2H-stannic sulfide, -4.5% equibiaxial strain in (0001), other strain components zero
functional: HSE06+D3(BJ)
calculated smallest direct gap: 2.828 eV
expt.: unstrained SnS2 (CdI2 type, P-3m1): smallest direct gap 2.88 eV (single crystal, forbidden direct transitions, optical absorption)

beta-cuprous mercuric iodide in I-42m, no. 121, -1.5% [001] uniaxial strain
functional: GFN1-xTB (tight binding)
energy relative to the unstrained cell: 0.489 meV/atom
uniaxial stress, positive in tension: -0.314 GPa

YW<sub>2</sub>Si<sub>2</sub>C in P4/mmm, no. 123
functional: GGA-PBEsol
resistivity at 300 K: 40.6 μΩ cm

Mg<sub>2</sub>Cu<sub>3</sub>S<sub>4</sub>Te in R3m, no. 160
functional: r²SCAN
volume: 20.9 Å³ per atom

rutile hafnium dioxide in P4<sub>2</sub>/mnm, no. 136, (001)-plane biaxial strain: -1%
functional: LAK
energy relative to the unstrained cell: 3.700 meV/atom
mean in-plane stress, positive in tension: -4.053 GPa

BaSrMgMoO<sub>6</sub> in F-43m, no. 216
functional: GGA-PBEsol
formation energy: -2.72 eV per atom

ordered Mg<sub>0.4</sub>Zn<sub>0.6</sub>Se<sub>0.8</sub>Te<sub>0.2</sub> in Imm2, no. 44
functional: AK13
mean electronic relative permittivity: 4.953
long-wavelength refractive index (mean over directions): 2.225

potassium metaaluminate in Pna2<sub>1</sub>, no. 33
functional: r2SCAN+rVV10
formation energy: -2.84 eV per atom
expt.: KAlO2 (Pbca): formation enthalpy -1141 kJ/mol, or -2.956 eV/atom (298 K)

Pb<sub>2</sub>AlNbO<sub>6</sub> in Fm-3m, no. 225, applied [001]–[110] shear of +2.4%
functional: SevenNet-l3i5 (machine-learned potential)
energy relative to the unstrained cell: 2.033 meV/atom
shear stress: 2.168 GPa

CoNiIn<sub>2</sub> in P4/mmm, no. 123
functional: r2SCAN+rVV10
volume: 15.0 Å³ per atom

Ga<sub>2</sub>AlN<sub>2</sub>P in Cm, no. 8
functional: HISS+SOC
calculated band gap: 1.41 eV

TeSe2 in C2, +1.6% uniaxial strain along [010], other dimensions held
functional: r²SCAN
calculated smallest direct gap: 1.367 eV

germanium oxide in Pna2<sub>1</sub>, no. 33, +1% strain along [100], no Poisson relaxation
functional: r²SCAN
static dielectric constant: 5.1
expt.: unstrained GeO2 (P42/mnm): static permittivity 14.5 (single crystal, in the basal plane, infrared reflectance)

SrZn<sub>4</sub>S<sub>5</sub> in C2/m, no. 12
functional: GGA-PBEsol
lowest optical phonon at the zone centre (negative if imaginary): -104.4 cm⁻¹

CdPb<sub>4</sub>S<sub>2</sub>Se<sub>3</sub> in Imm2, no. 44
functional: AM05
volume: 36.0 Å³ per atom

InAsO4 in I41/a
functional: GGA-PBEsol
remark: without LO-TO splitting
highest zone-center phonon frequency: 776 cm⁻¹

Ca<sub>2</sub>TaO<sub>3</sub> in C2/m, no. 12
functional: HSE06
volume: 12.2 Å³ per atom

Sc2CoIn in P4/mmm, -0.5% biaxial strain in the (100) plane
functional: HISS
remark: without LO-TO splitting
highest zone-center phonon frequency: 273 cm⁻¹

EuCuSF in P4/nmm, no. 129
functional: HSE12s
largest spin moment on one atom: 6.886 μB

Hf<sub>4</sub>AuC<sub>2</sub>As in P-6m2, no. 187
functional: optB88-vdW
density of states within about 0.2 eV of the Fermi level: 0.435 states/eV per atom

SrAl<sub>2</sub>S<sub>2</sub>Se<sub>2</sub> in Cccm, no. 66
functional: PET-MAD-S 1.6+D3(BJ) (machine-learned potential)
remark: without LO-TO splitting
highest zone-center phonon frequency: 499 cm⁻¹

Pd<sub>2</sub>P<sub>4</sub>S<sub>5</sub>O<sub>7</sub> in P1, no. 1
functional: MACE-MPA-0 (machine-learned potential)
shear modulus (Hill average): 19.12 GPa
Young's modulus (Hill average): 48.21 GPa
highest zone-centre vibration of the computed cell: 1031 cm⁻¹
Poisson's ratio (Hill average): 0.261
longitudinal speed of sound in a polycrystal: 4.309 km/s
transverse speed of sound in a polycrystal: 2.450 km/s

TiAgZnIn in Cmm2, no. 35
functional: SOGGA
density of states within about 0.4 eV of the Fermi level: 0.578 states/eV per atom

Cd<sub>6</sub>STe<sub>5</sub> in C222, no. 21
functional: GGA-PBEsol
remark: doubtful
static dielectric constant: 12.0

CaPbTi<sub>2</sub>O<sub>6</sub> in Amm2, no. 38
functional: GGA-PBEsol
remark: doubtful: two programs disagree under PBEsol
mean linear thermal expansion coefficient at 300 K: 1.561 10⁻⁶/K
mean Grüneisen parameter at 300 K: 0.076

Sr<sub>2</sub>NiCu in R3m, no. 160
functional: r²SCAN
remark: doubtful
mean Fermi velocity: 4.024 10⁵ m/s

Mo<sub>2</sub>RuRh<sub>3</sub>Si<sub>2</sub> in I4mm, no. 107, -1.6% [110] uniaxial strain
functional: HSE06
calculated band gap: 0.00 eV

ScCu4In in F-43m, +2.4% uniaxial strain along [001], other dimensions held
functional: OFR2
density of states within about 0.2 eV of the Fermi level: 0.110 states/eV per atom
energy relative to the unstrained cell: 4.361 meV/atom
uniaxial stress, positive in tension: 4.558 GPa

CsBaN3O6 in R3
functional: r²SCAN
volume: 19.0 Å³ per atom

disilicon dinitride oxide in Cmc2<sub>1</sub>, no. 36, (100)-plane biaxial strain: +0.8%
functional: DD-r2SCANH
calculated smallest direct gap: 8.055 eV

Ti<sub>4</sub>Cr<sub>4</sub>C<sub>3</sub>N in I4mm, no. 107
functional: HISS
calculated band gap: 0.00 eV

TaPt<sub>2</sub>S<sub>3</sub>TeSe<sub>2</sub> in Cm, no. 8
functional: rVV10
density of states within about 0.4 eV of the Fermi level: 0.410 states/eV per atom
shear modulus (Hill average): 22.13 GPa
Young's modulus (Hill average): 56.51 GPa
highest zone-centre vibration of the computed cell: 353.2 cm⁻¹
energy of mixing from TaPt2S3Se3 and TaPt2S3Te3 in the Cm structure: -22.09 meV/atom
Poisson's ratio (Hill average): 0.277